Calculated properties

Crystal  Space group  experiment  Theory  E_f [eV/atom]
SnAgLaTe3  P2_1/m  -  r2SCAN+rVV10  -0.88
PbBAsO5  P3_1  -  r2SCAN meta-GGA  -1.79
LiTaSiO5  C2/c  -  r2SCAN meta-GGA  -2.98
Mn2AlCr3S8  R-3m  -  r2SCAN meta-GGA  -1.14
MoB (molybdenum monoboride)  I4_1/amd  formation enthalpy -104 kJ/mol, or -0.538 eV per atom (at 298 K)  r2SCAN meta-GGA  -0.53
galena (PbS)  Fm-3m  formation enthalpy -100.4 kJ/mol (298 K)  r2SCAN+rVV10  -0.67
La2Be2O5  C2/c  -  r2SCAN meta-GGA  -3.36
Y6NiBr10  P-1  -  r2SCAN+rVV10  -1.80
MgBa2P2  Ibam  -  r2SCAN+rVV10  -1.21
Mo3BaTe3  P6_3/m  -  r2SCAN+rVV10  -0.73
BaNbSbO6  P-31c  -  r2SCAN meta-GGA  -2.55
Bi2ErO4Br  P4/mmm  -  r2SCAN meta-GGA  -2.20
V2Cs3Br9  P6_3/mmc  -  r2SCAN+U+rVV10  -1.55
B2S3  P21/c  formation enthalpy -60.3 kcal/mol, or -0.523 eV/atom (298.15 K, crystalline)  r2SCAN+rVV10  -0.48
Cr2Mn3Si3O12 garnet  -  -  r2SCAN+U  -2.63
MoV2O8  Cm  -  r2SCAN+rVV10  -2.33
Ni2SrP2  I4/mmm  -  r2SCAN meta-GGA  -0.87
Sc2BaO4  Fd-3m  -  r2SCAN meta-GGA  -3.49
Ba2Y2O5  C2/m  -  r2SCAN meta-GGA  -3.35
ZrGe2O6  P-31m  -  r2SCAN meta-GGA  -2.44
Hg2GeO4  Fddd  -  r2SCAN+rVV10  -1.05
FeYTeO6  P-31c  -  r2SCAN+U  -2.20
USb2O6  C2/m  -  r2SCAN+rVV10  -2.29
FeNd3O6  Cmc2_1  -  r2SCAN+U  -3.25